Calculated properties

compound  symmetry  case  theory  V/N [Å3/atom]  lab value
Be1 Co3 Ta2  R-3m  -  DFT-HSE06  11.9  -
lime (CaO)  -  uniaxial [110] strain of +1.6%  DFT-r2SCAN  13.9  unstrained CaO (Fm-3m): volume = 13.97 Å³/atom (293 K, diffraction)
SrMg3Pd2  P6/mmm  -  OFR2  21.4  -
Nb6AlGa  Pm-3  -  SOGGA  16.7  -
Ir1 Li1 Ni1 Zr1  F-43m  -  DFT-r2SCAN  14.7  -
CsPdCl3  C2/m  -  DFT-PBEsol  32.1  -
Al4 C2 S1 Se1  I-4  -  PET-OMat-S (machine-learned potential)  16.1  -
In1 Se3 Y1  R3m  -  r²SCAN+D3(BJ)  28.6  -
Mg1 Se2 Zn1  P-4m2  -  WC  25.0  -
Cs1 S2 Sc1  R3m  -  DFT-r2SCAN  26.0  -
Cu2 Pd1 Y3  P4/mmm  -  HSE12  21.5  -
Se1 Ta2  P4/nmm  biaxial ε$_∥$ = +1%, (001) plane  SCAN+rVV10  19.0  unstrained Se1 Ta2 (P4/nmm): volume = 18.67 Å³/atom (diffraction)
GeSiC  Cm  -  r²SCAN+SOC  14.2  -
Al1 K1 O2  Pna2$_1$  -  TM  14.5  Al1 K1 O2 (Pbca): volume = 14.35 Å³/atom (diffraction)
CuAu-ordered CuInTe$_2$  P-4m2  -  PET-OMAD-S (machine-learned potential)  29.8  CuInTe2 (I-42d): volume = 29.33 Å³/atom (diffraction)
Br4 Fe1 Li1  I-4  -  DFT-r2SCAN  31.7  -
Bi2 Ca2 Cs1 Rb1  P4mm  -  DFT-HSE06  44.7  -
Nb1 Ni8 V3  Immm  -  PET-OMat-S (machine-learned potential)  12.0  -
F6 Fe1 V1  R-3  biaxial ε$_∥$ = +1%, (0001) plane  HSE12  13.6  -
Ag1 Ca1 Ga1 Te3  Cm  -  DFT-PBEsol  33.8  -
BaPt2Zn2  I4/mmm  -  DFT-r2SCAN  20.9  -
AgCu2Al2  P3m1  -  AM05  14.8  -
Mg2 O4 Si1  Fd-3m  biaxial ε$_∥$ = +3%, (110) plane  r²SCAN+D4  9.7  unstrained Mg2 O4 Si1 (Fd-3m): volume = 9.36 Å³/atom (diffraction)
C1 V6 Zn2  I4/mmm  -  DFT-PBEsol  12.4  -